Computed values

Calculations on Ge4Sn [I-4m2] with revTPSS yield a theoretical energy band gap of 0.0 eV. Calculations on SiC [C2, #5] with RPBE (remark: doubtful: it includes the strain energy of another functional's geometry) yield an enthalpy of formation of 0.4 eV atom⁻¹. Experimentally, SiC (phase not stated) has a formation enthalpy of -15 kcal/mol (298 K). With GGA-PBEsol, we obtain for TiSi2GeO8 [P-1] (at 12 GPa) (remark: doubtful) an electron effective mass m* of 2.02 m_0. With GGA-PBE, we obtain for wurtzite AlSb (remark: without LO-TO splitting) a highest phonon wavenumber at q = 0 (without LO–TO splitting) of 311 cm⁻¹. In the lab, AlSb (F-43m) shows a highest zone-centre phonon of 319 cm⁻¹ (infrared reststrahlen reflectivity). With MACE-MPA-0 (machine-learned potential), we obtain for ordered PbSn2S0.5Se2.5 [Cm, #8] a Voigt–Reuss–Hill shear modulus of 19.46 GPa, an isotropic Young's modulus in the Voigt–Reuss–Hill (VRH) scheme of 50.90 GPa, a Poisson's ratio (Hill) of 0.308, a polycrystalline longitudinal sound velocity of 3.288 km s⁻¹, a shear sound speed (polycrystalline) of 1.733 km s⁻¹ and a Debye temperature (elastic) of 189.7 K. Calculations on Ta4Al3Ru [Im-3m] with PET-OMat-S (machine-learned potential) yield a V/N of 17 Å^3/atom. Calculations on TaO2F [P4_2/mmc, #131] (-1.5% biaxial strain in the (001) plane) with GGA-PBE yield a V/N of 15 Å^3/atom. With GGA-PBE, we obtain for Ba2TiMnO6 [P4/mmm] (remark: not the ground state) a V/N of 13 Å^3/atom. With r²SCAN, we obtain for CoNi6Cu [P4/mmm, #123] a N(E) within ~0.2 eV of EF of 0.892 states/eV per atom, a spin polarisation in the vicinity of the Fermi level of -65.86 % and a maximum local spin moment of 2.015 μB. Calculations on ordered Mg0.5Zn0.5O [P-6m2, #187] (-2.25% biaxial strain in the (10-10) plane) with GW (G₀W₀@PBE) yield a theoretical energy band gap of 3.0 eV. Experimentally, Mg0.5Zn0.5O (alloy) has a band gap of 4.5 eV (film). With GGA-PBE, we obtain for BeSiN2 [P-6m2, #187] (remark: doubtful) an enthalpy of formation of -0.1 eV atom⁻¹. With MACE-MPA-0 (machine-learned potential), we obtain for ordered Sn0.5Si0.5O2 [C222_1, #20] (-2% biaxial strain in the (001) plane) a V/N of 17 Å^3/atom. With DFT-LDA, we obtain for Co2NiSn6 [P-3m1] a lowest optical phonon frequency at Γ (imaginary shown as negative) of 67.30 cm⁻¹. With GGA-PBEsol, we obtain for ScTlSe2 [R-3m, #166] (-2.4% uniaxial strain along [0001]) a lowest optical phonon frequency at Γ (imaginary shown as negative) of 53.46 cm⁻¹. With HSE, we obtain for ordered Cd0.5Zn0.5O [P-4m2, #115] (on the lattice of MgZnO2) a theoretical minimum vertical band gap of 1.579 eV. With DFT-LDA, we obtain for a freestanding sheet of WReS3Se a N(E) within ~0.2 eV of EF of 0.530 states/eV per atom. With MACE-MPA-0 (machine-learned potential), we obtain for HfSnTi2O8 [P2] an enthalpy of formation of -3.0 eV atom⁻¹. Calculations on GeSiN2O [Cc, #9] with rev-vdW-DF2 yield a theoretical energy band gap of 3.8 eV. Calculations on HfSiO4 [F-43m, #216] (-1.5% biaxial strain in the (001) plane) with HSE06@PBE yield a theoretical minimum vertical band gap of 6.355 eV. With HSE06@PBE, we obtain for AlTaO4 [C2/m, #12] (+1.5% biaxial strain in the (001) plane) a theoretical energy band gap of 6.0 eV. Calculations on TaSiC2 [P3m1, #156] (-3.6% uniaxial strain along [0001], other dimensions held) with GGA-PBEsol yield a theoretical energy band gap of 0.0 eV. Calculations on CoCuAl3 [I4mm, #107] with CHGNet 0.3.0 (machine-learned potential) yield a V/N of 13 Å^3/atom. With r²SCAN, we obtain for HfTi7Si8 [Fmmm] (+1% biaxial strain in the (100) plane) a N(E) within ~0.4 eV of EF of 0.545 states/eV per atom, an E_strain of 1.622 meV atom⁻¹ and an average in-plane normal stress (+ tensile, − compressive) of 1.937 GPa. Calculations on GaAlO3 [R3c, #161] with HSE yield a theoretical energy band gap of 5.8 eV. As measured, GaAlO3 (alloy, R-3c) has a band gap of 6.45 eV (film, XPS energy-loss onset). Calculations on NbMoSe3Te [P3m1, #156] (-1.6% biaxial strain in the (0001) plane) with PBE+D3(BJ) yield a lattice constant a of 3.338 Å, a cell length c of 13.04 Å, a ρ of 7.301 g/cm3, a ⟨dNN⟩ of 2.587 Å, a shortest Te nearest-neighbour distance of 2.780 Å and a longest Te bond length in the first coordination shell of 2.780 Å. With GGA-PBE, we obtain for a freestanding sheet of Bi2Se3 a lowest optical phonon frequency at Γ (imaginary shown as negative) of 37.70 cm⁻¹. With WC, we obtain for ordered CGe0.5Si2.5 [Cm, #8] a theoretical energy band gap of 0.0 eV. With AM05, we obtain for PbCdSSe [P4/mmm, #123] a N(E) within ~0.2 eV of EF of 0.151 states/eV per atom and an average electron speed at the Fermi level of 6.653 10⁵ m/s. With HSE06@PBE, we obtain for a freestanding sheet of YInSe2Cl2 (on the lattice of YInTe2Cl2) (remark: doubtful) a valence band maximum below the vacuum level of 7.3 eV. With Tersoff (force field), we obtain for SiGe [P63mc] a lowest optical phonon frequency at Γ (imaginary shown as negative) of 73.56 cm⁻¹. Calculations on VSe [Fm-3m, #225] with r²SCAN (remark: not the ground state) yield a magnetic moment of 1.5 μ_B/atom. With PET-MAD-S 1.6 (machine-learned potential), we obtain for ZnS [Fm-3m, #225] (at 12 GPa) an enthalpy relative to the R3m phase of 87.91 meV atom⁻¹.